Calculated properties

compound	symmetry	case	method	remark	result	expt.
ZrNiZnAl	P-3m1	-	r²SCAN	-	calculated density 6.470 g/cm3; mean NN distance 2.546 Å; a 4.216 Å; cell length c 8.080 Å; mean distance d_avg of the 11 nearest atoms from the Zn site 2.757 Å	-
AgRhGeS4	#74	-	r²SCAN	-	hole effective mass mh* harmonically averaged over directions 0.632 mₑ	-
Ir-Rh compound Ir3Rh	#123	-	vdW-DF-C09	-	V/N 14.0 Å3/atom	-
gallium aluminum bismuth antimonide GaAlBiSb	#9	+3% shear strain between [001] and [010]	GGA-PBEsol	-	lowest zone-center optical phonon frequency (negative if imaginary) 40.89 cm⁻¹	-
AgHg2AlSe3S	#8	-	AM05	doubtful: it includes the strain energy of another functional's geometry	formation enthalpy -0.39 eV atom⁻¹	-
niobium indium boride Nb2InB2	#65	-	PET-MAD-S 1.6 (machine-learned potential)	-	G_VRH 52.60 GPa; Young's modulus (Voigt–Reuss–Hill average) 138.7 GPa; Poisson's ratio (Hill) 0.319; polycrystalline longitudinal sound velocity 5.028 km s⁻¹; transverse sound velocity vt of the polycrystalline aggregate 2.594 km s⁻¹; ΘD (elastic) 361.5 K	-
tantalum molybdenum antimonide Ta3Mo3Sb2	#155	-	rVV10	-	V/N 18.0 Å3/atom	-
Ag-Pt compound Ag7Pt	#225	-	GGA-PBEsol	-	calculated band-gap energy 0.00 eV	-
silver tantalum selenide AgTaSe3	#63	-	GGA-PBEsol	-	ΘD (elastic) 243.3 K	-
ordered Sc0.75Ga0.25N	#47	+2.4% biaxial strain in the (010) plane	r²SCAN	-	maximum distance from Sc to its first-shell neighbors 2.298 Å; out-of-plane strain normal to (010) -1.561 %	-
FeSb2	I4/mcm	-	HSE06	without LO-TO splitting	ω_max(Γ) 173 cm⁻¹	FeSb2 (Pnnm): highest zone-centre phonon 277 cm⁻¹ (at 5 K, by infrared reflectance, on a single crystal)
Pt-Ag-Ti-Cu compound Pt4AgTiCu4	#47	-	GGA-PBEsol	-	K0 202 GPa	-
Ca-Cd-Pd-Pt compound CaCd2PdPt	#63	on the lattice of CaMg2PdPt	r²SCAN	without LO-TO splitting	ω_max(Γ) 236 cm⁻¹	-
potassium fluorotitanate	#225	-	r²SCAN	-	formation enthalpy -3.51 eV atom⁻¹	-
Ruddlesden-Popper barium orthostannate	-	+1.6% biaxial strain in the (001) plane, other dimensions held	r²SCAN	-	mean NN distance 2.248 Å; shortest O–neighbor distance in the first coordination shell 2.060 Å; maximum distance from O to its first-shell neighbors 2.113 Å	-
CuInPbTe3Se	#1	-	r²SCAN	-	calculated density 6.173 g/cm3; mean NN distance 2.564 Å; a 6.098 Å; b 6.131 Å; cell length c 7.401 Å; mean distance d_avg of the 4 nearest atoms from the Pb site 2.868 Å	-
Nb-Mo compound Nb5Mo3	#123	at 4.5 GPa	r²SCAN	-	D(E) averaged from about 0.2 eV below to about 0.2 eV above EF 0.724 states/eV per atom	-
zirconium gold aluminum silicide Zr3AuAl3Si2	#189	-	HSE06	-	D(E) averaged from about 0.2 eV below to about 0.2 eV above EF 0.397 states/eV per atom; G_VRH 51.82 GPa; Young's modulus (Voigt–Reuss–Hill average) 138.1 GPa; c11 188.0 GPa; c12 132.7 GPa; c13 97.90 GPa	-
Hf3TiCN2	#107	-	r²SCAN	-	300 K lattice-scattering resistivity in the basal plane 43.19 micro-ohm cm; ρc (phonon-limited, 300 K) 40.06 micro-ohm cm; EPC constant λ 0.731; mean free path of electrons at 300 K 2.952 nm	-
barium metaphosphate	#162	-	SCAN+rVV10	-	V/N 11.7 Å3/atom	BaP2O6 (P212121): volume 13.95 Å³/atom (293 K, diffraction)
tantalum nickel silicide TaNiSi	#216	-	WC	-	D(E) averaged from about 0.2 eV below to about 0.2 eV above EF 0.750 states/eV per atom; Fermi velocity averaged over the Fermi surface 3.770 10⁵ m/s	-
ordered Hf0.5Ti0.5Si	#38	-	r²SCAN+SOC	-	formation enthalpy -0.80 eV atom⁻¹	-
Hf2TaV3C4	C2	-	r²SCAN	-	mean interatomic distance between vanadium and its 4 nearest neighbouring atoms 2.047 Å; mean interatomic distance between tantalum and its 4 nearest neighbouring atoms 2.129 Å	-
SrLi2GeS2Se2	#5	+2% biaxial strain in the (001) plane, other dimensions held	r²SCAN	-	calculated Eg (direct) 2.045 eV	-